DFT results

We ran GGA-PBEsol on tetragonal HfO2 and found that its isotropic shear modulus μ (Hill approximation) is 77.93 GPa, its Hill Young's modulus EH is 207.8 GPa, its energy difference ΔE with respect to the Pca21 phase is 25.02 meV per atom and its Poisson's ratio (Voigt–Reuss–Hill average) is 0.333. Experimentally, HfO2 (P21/c) has a shear modulus of 109.2 GPa (powder, sonic resonance at room temperature). Experimentally, HfO2 (monoclinic, P21/c) has a Young's modulus of 246 GPa (ceramic, 298 K). Experimentally, HfO2 (phase not stated) has a Poisson's ratio of 0.25 (bulk value).
When K2NbS6Ta (space group P4/mmm) is calculated with SevenNet-0 (machine-learned potential), the isotropic shear modulus μ (Hill approximation) is 33.81 GPa, the Hill Young's modulus EH is 86.89 GPa and the energy difference ΔE with respect to the Pmm2 phase is 94.39 meV per atom.
When FeCoSi4 (space group Imma) is calculated with MACE-MPA-0 (machine-learned potential), the isotropic shear modulus μ (Hill approximation) is 38.98 GPa, the Hill Young's modulus EH is 108.4 GPa, the ω_max(Γ) of the simulation cell is 332.4 cm^-1 and the relative energy vs. R-3m ordering is -0.457 meV per atom.
When BiFe2O6Ti (space group R3) is calculated with PET-OMat-S (machine-learned potential), the isotropic shear modulus μ (Hill approximation) is 37.62 GPa, the Hill Young's modulus EH is 103.5 GPa, the elastic constant C11 is 241.5 GPa, the elastic constant C12 is 130.0 GPa, the elastic constant C13 is 95.00 GPa and the elastic constant C33 is 166.2 GPa.
We ran MACE-MPA-0+D3(BJ) (machine-learned potential) on GaInSeTe (space group R3m) and found that its isotropic shear modulus μ (Hill approximation) is 15.65 GPa, its Hill Young's modulus EH is 39.97 GPa, its elastic constant C11 is 68.70 GPa, its elastic constant C12 is 23.41 GPa, its elastic constant C13 is 13.36 GPa and its elastic constant C33 is 41.79 GPa.
When Co3IrSi4 (space group R3) is calculated with MACE-MPA-0 (machine-learned potential), the isotropic shear modulus μ (Hill approximation) is 115.3 GPa, the Hill Young's modulus EH is 300.2 GPa, the elastic constant C11 is 396.8 GPa, the elastic constant C12 is 165.7 GPa, the elastic constant C13 is 176.5 GPa and the elastic constant C33 is 435.8 GPa.
When In2PSb (space group P-4m2) is calculated with vdW-DF-cx, the isotropic shear modulus μ (Hill approximation) is 23.14 GPa, the Hill Young's modulus EH is 60.17 GPa, the elastic constant C11 is 87.06 GPa, the elastic constant C12 is 24.25 GPa, the elastic constant C13 is 39.52 GPa and the elastic constant C33 is 71.42 GPa.
We ran PET-OMat-S (machine-learned potential) on Ge3Pd5Ru (space group Amm2) and found that its isotropic shear modulus μ (Hill approximation) is 36.63 GPa, its Hill Young's modulus EH is 101.9 GPa, its Poisson's ratio (Voigt–Reuss–Hill average) is 0.391, its longitudinal sound speed in the polycrystalline material is 4.471 km s⁻¹, its aggregate shear-wave velocity VS is 1.894 km s⁻¹ and its Debye temperature ΘD from the average sound velocity is 256.4 K.
We ran GFN1-xTB (tight binding) on zinc-blende GaP (space group F-43m) (at 4 GPa) and found that its isotropic shear modulus μ (Hill approximation) is 41.88 GPa, its Hill Young's modulus EH is 108.4 GPa, its elastic constant C11 is 125.2 GPa, its elastic constant C12 is 69.39 GPa and its elastic constant C44 is 54.96 GPa. Experimentally, GaP (F-43m) at ambient pressure has a shear modulus of 56.5 GPa, a C11 of 140.5 GPa (quoted from Yogurtcu et al. 1981) and a C44 of 70.33 GPa (single crystal, 300 K). Experimentally, GaP (zincblende, F-43m) has a C12 of 62.53 GPa (single crystal, 300 K, n-type, 1-8e16 cm-3). Experimentally, GaP (zincblende, F-43m) at ambient pressure has a Young's modulus of 142.9 GPa (isotropic polycrystal average).
We ran PET-OMat-S (machine-learned potential) on Mg10PbZn (space group P-62m) and found that its isotropic shear modulus μ (Hill approximation) is 11.92 GPa, its Hill Young's modulus EH is 32.03 GPa, its elastic constant C11 is 52.48 GPa, its elastic constant C12 is 28.44 GPa, its elastic constant C13 is 23.68 GPa and its elastic constant C33 is 51.25 GPa.
When CHfNV (space group R3m) is calculated with PET-OMAD-S (machine-learned potential), the isotropic shear modulus μ (Hill approximation) is 167.3 GPa, the Hill Young's modulus EH is 415.2 GPa, the elastic constant C11 is 485.6 GPa, the elastic constant C12 is 156.8 GPa, the elastic constant C13 is 163.7 GPa and the elastic constant C33 is 466.2 GPa.
When Cd4HgTe5 (space group Imm2) is calculated with Stillinger-Weber (force field), the isotropic shear modulus μ (Hill approximation) is 18.73 GPa and the Hill Young's modulus EH is 49.00 GPa.